compound & space group & system & observed & functional & net magnetic moment [μB per atom] \\
\hline
IrO$_{4}$Pd & No. 65 & (001)-plane biaxial strain: +2.25% & - & r2SCAN & 0.21 \\
B$_{2}$FeMn & No. 38 & (001)-plane biaxial strain: +1.5% & unstrained B2FeMn (alloy, Pnma): saturation moment per atom = 0.6816 μB (magnetometry) & HSE06 & 1.29 \\
GaGeMn & No. 129 & (100) biaxial strain, ε$_{∥}$ = -3.6%, ε$_{⊥}$ = 0 & unstrained GaGeMn (P4/nmm): saturation moment per atom = 0.5533 μB (4.2 K, saturation magnetization) & PBEsol & 0.52 \\
L12 MnPt$_{3}$ & No. 221 & (110)-plane biaxial strain: -0.8% & unstrained MnPt3 (Pm-3m): saturation moment per atom = 1.01 μB & r2SCAN & 1.16 \\